{"formula": "Ba3Ru2CoO9", "sg": "P-3m1", "xc": "PBE+U", "a [Å]": 5.816, "lattice constant c [Å]": 14.04}
{"formula": "CdSiAs2", "sg": "P3m1", "case": "at 1 gigapascals", "xc": "PBEsol", "near-Fermi-level density of states (DOS, window half-width ≈ 0.2 eV) [states/eV per atom]": 0.362, "mean Fermi velocity ⟨v_F⟩ [10⁵ m/s]": 4.148}
{"formula": "Cd3ZnTe4", "sg": "Cmmm", "xc": "PBEsol", "formation energy [eV atom⁻¹]": -0.22}
{"formula": "In6Mn2PtO8", "sg": "Fm-3m", "xc": "PBE+U", "magnetic moment per atom [μB per atom]": 0.00}
{"formula": "β-Si3N4", "case": "-1% biaxial strain parallel to (0001)", "xc": "PBEsol+D3(BJ)", "mean atomic volume [Å3/atom]": 10.3, "experimental value": "unstrained Si3N4 (P63/m): volume 10.40 Å³/atom (295 K, diffraction)"}
{"formula": "FeCo2Pt2", "sg": "I4/mmm", "xc": "PBE", "ρ_calc [g/cm³]": 14.28, "average nearest-neighbour interatomic distance [Å]": 2.512, "a [Å]": 2.806, "lattice constant c [Å]": 16.66, "average distance from the Pt site to its 12 nearest neighbors [Å]": 2.766}
{"formula": "LiAuI4", "sg": "P21/c", "case": "+1.5% biaxial strain parallel to (001)", "xc": "PBE+D3(BJ)", "remark": "doubtful", "directional harmonic mean hole mass ⟨1/m_h*⟩⁻¹ [m_0]": 1.051}
{"formula": "CaPd2As2", "sg": "I4/mmm", "xc": "PBE", "computed energy band gap [eV]": 0.00, "experimental value": "band gap 0 eV (a metal, no gap)"}
{"formula": "GeBiSbTe4", "sg": "R3m", "case": "-2% biaxial strain in the (0001) plane", "xc": "PBEsol", "mean atomic volume [Å3/atom]": 29.3}
{"formula": "CaCu2ZrSn2", "sg": "R3m", "xc": "SevenNet-l3i5 (machine-learned potential)", "compression modulus [GPa]": 67}
{"formula": "NaAgTe", "sg": "P4/nmm", "xc": "PBE+SOC", "remark": "without LO-TO splitting", "highest optical phonon frequency at Γ [1/cm]": 135}
{"formula": "GaAl3O6", "sg": "R-3", "case": "+1% uniaxial strain along [11-20]", "xc": "PBE", "strain energy E_s [meV/atom]": 0.910, "applied uniaxial stress (σ > 0 for tension) [GPa]": 3.432}
{"formula": "CeCuSnH", "sg": "P-3m1", "xc": "r²SCAN", "mean atomic volume [Å3/atom]": 17.7}
{"formula": "Sc5NiN6", "sg": "P-3m1", "xc": "AM05", "remark": "doubtful: it includes the strain energy of another functional's geometry", "formation energy [eV atom⁻¹]": -1.74}
{"formula": "Hf2Ta2NbC5", "sg": "R-3m", "xc": "PBE", "mean atomic volume [Å3/atom]": 11.6}
{"formula": "TaMoSe2Te2", "sg": "P-6m2", "case": "+2.4% biaxial strain parallel to (0001)", "xc": "SCAN", "near-Fermi-level density of states (DOS, window half-width ≈ 0.2 eV) [states/eV per atom]": 0.590}
{"formula": "CoN", "sg": "F-43m", "case": "-1.2% uniaxial strain along [111]", "xc": "PET-OMAD-S (machine-learned potential)", "softest optical mode frequency at q = 0 (negative if unstable) [1/cm]": 620.7}
{"formula": "ZnCdSn2O6", "sg": "R3", "xc": "MACE-MPA-0 (machine-learned potential)", "remark": "without LO-TO splitting", "highest optical phonon frequency at Γ [1/cm]": 585}
{"formula": "ZrN", "sg": "P63/mmc", "case": "+1.6% biaxial strain parallel to (0001)", "xc": "AM05", "near-Fermi-level density of states (DOS, window half-width ≈ 0.2 eV) [states/eV per atom]": 0.253, "strain energy E_s [meV/atom]": 11.00, "average in-plane stress (σ_xx + σ_yy)/2 (tensile > 0) [GPa]": 9.219}
{"formula": "CeFeSi", "sg": "P4/nmm", "xc": "PBEsol", "a [Å]": 3.993, "lattice constant c [Å]": 6.568, "ρ_calc [g/cm³]": 7.106, "average nearest-neighbour interatomic distance [Å]": 2.500, "experimental value": "a = 4.062, c = 6.752 Å (tetragonal, X-ray diffraction)"}
{"formula": "CdZn3S2Se2", "sg": "P3m1", "case": "-1.2% biaxial strain in the (0001) plane", "xc": "WC", "mean atomic volume [Å3/atom]": 21.7}
{"formula": "CaRu2P2", "sg": "I4/mmm", "case": "on the lattice of CaFe2P2", "xc": "PBEsol", "near-Fermi-level density of states (DOS, window half-width ≈ 0.2 eV) [states/eV per atom]": 0.427, "orientationally averaged unscreened plasma frequency [eV]": 4.931, "unscreened plasma energy in the basal plane [eV]": 4.349, "Drude plasma energy ħω_p along the c axis [eV]": 5.926, "mean ρ_0 × λ over crystal directions [10⁻¹⁶ Ω m²]": 12.07, "basal-plane resistivity scaling figure of merit (ρ_0λ) [10⁻¹⁶ Ω m²]": 14.87}
{"formula": "GaAl3N4", "sg": "P-4m2", "case": "at 20 gigapascals", "xc": "PBEsol", "computed direct gap E_g,dir [eV]": 3.274, "experimental value": "Al0.75Ga0.25N (alloy, wurtzite, P63mc): band gap 5.25 eV (film, 300 K, deep-UV photoluminescence)"}
{"formula": "Sn3GeO8", "sg": "Cmmm", "xc": "PBE", "remark": "without LO-TO splitting", "highest optical phonon frequency at Γ [1/cm]": 727}